Benchmark for NiO (Fm-3m)

Transverse speed of sound
- calculated, r²SCAN: 3.83 km/s
- calculated, GGA-PBE: 3.33 km/s
- calculated, BLYP: 3.38 km/s
- calculated, LDA: 3.2 km/s
- calculated, optB88-vdW: 3.43 km/s
- calculated, MACE-MPA-0 (machine-learned potential): 4.249 km/s
- calculated, r2SCAN+U: 3.99 km/s
- calculated, GGA-PBEsol: 3.28 km/s
- calculated, PET-MAD-S 1.6 (machine-learned potential): 2.619 km/s
- calculated, vdW-DF2: 3.46 km/s
- calculated, r2SCAN+D4: 3.84 km/s
- calculated, rVV10: 3.42 km/s
- calculated, r2SCAN+rVV10: 3.84 km/s
- calculated, PBE+U: 3.83 km/s
- expt.: 3.65 km/s (298 K)
- expt.: 3.68 km/s (293 K)

Formation energy
- calculated, LAK: -1.402 eV/atom
- calculated, GGA-PBEsol: -0.647 eV/atom
- calculated, B3LYP: -1.424 eV/atom
- calculated, GGA-PBE: -0.626 eV/atom
- calculated, HSE06: -1.481 eV/atom
- calculated, r2SCAN0: -1.89 eV/atom
- calculated, r2SCAN+rVV10: -1.214 eV/atom
- calculated, PBE+U: -1.183 eV/atom
- calculated, RPBE: -0.522 eV/atom
- calculated, BEEF-vdW: -0.678 eV/atom
- calculated, rVV10: -0.831 eV/atom
- calculated, r²SCAN: -1.167 eV/atom
- calculated, PBE0: -1.499 eV/atom
- calculated, LDA: -0.78 eV/atom
- expt.: -240 kJ/mol, or -1.24 eV/atom (formation enthalpy, cubic, 298 K)
- expt.: -239.7 kJ/mol, or -1.242 eV/atom (formation enthalpy, 298 K, Kubaschewski thermochemical tables)

Static dielectric constant
- calculated, r2SCAN+D4, with HSE06's ε∞: 12.2
- calculated, PBE+U: 13.9
- calculated, RPBE: 27.2
- calculated, LDA: 46.9
- calculated, r2SCAN, with HSE06's ε∞: 12.3
- calculated, revPBE: 27.3
- calculated, r2SCAN+rVV10, with HSE06's ε∞: 12
- calculated, GGA-PBE: 27.6
- calculated, GGA-PBEsol: 31.7
- calculated, PBEsol+U: 12.7
- calculated, PBE0: 12.2
- calculated, HSEsol: 11.8
- calculated, r2SCAN+U, with HSE06's ε∞: 11.8
- calculated, HSE06: 12.2
- expt.: 11.9 (bulk)

C11
- calculated, r2SCAN0: 422 GPa
- calculated, r2SCANh: 412 GPa
- calculated, PBE0: 391 GPa
- calculated, GGA-PBEsol: 393 GPa
- calculated, RPBE: 300 GPa
- calculated, r2SCAN+rVV10: 419 GPa
- calculated, optB86b-vdW: 374 GPa
- calculated, HSEsol: 435 GPa
- calculated, PET-MAD-S 1.6 (machine-learned potential): 284.7 GPa
- calculated, LDA: 430 GPa
- calculated, GGA-PBE: 337 GPa
- calculated, rev-vdW-DF2: 366 GPa
- calculated, r²SCAN: 402 GPa
- calculated, HSE06: 390 GPa
- expt.: 271 GPa (298 K, ultrasonic)
- expt.: 334 GPa (read from graph)

Highest zone-center phonon (calculated without LO-TO splitting)
- calculated, r2SCAN+D4: 390 cm⁻¹
- calculated, LDA: 371 cm⁻¹
- calculated, GGA-PBEsol: 357 cm⁻¹
- calculated, HSE06: 381 cm⁻¹
- calculated, PBE0: 381 cm⁻¹
- calculated, BEEF-vdW: 325 cm⁻¹
- calculated, r2SCAN+U: 390 cm⁻¹
- calculated, GGA-PBE: 330 cm⁻¹
- calculated, PET-OMat, harmonic, on a structure that the potential relaxed and DFT didn't: 329 cm⁻¹
- calculated, PBEsol+U: 384 cm⁻¹
- calculated, BLYP: 302 cm⁻¹
- calculated, vdW-DF3-opt2: 356 cm⁻¹
- calculated, r²SCAN: 385 cm⁻¹
- calculated, revPBE: 314 cm⁻¹
- expt.: 399 cm⁻¹ (at room temperature, by infrared reflectivity, on a single crystal)

Density
- calculated, GGA-PBEsol: 7.144 g/cm³
- calculated, r2SCAN+rVV10: 6.94 g/cm³
- calculated, rev-vdW-DF2: 6.868 g/cm³
- calculated, PBE+U: 6.46 g/cm³
- calculated, r2SCAN+U+rVV10: 6.84 g/cm³
- calculated, HSE06: 6.82 g/cm³
- calculated, r2SCANh: 6.88 g/cm³
- calculated, r²SCAN: 6.88 g/cm³
- calculated, r2SCAN+U: 6.78 g/cm³
- calculated, GGA-PBE: 6.635 g/cm³
- expt.: 6.72 g/cm³ (298 K)
- expt.: 6.67 g/cm³ (bunsenite)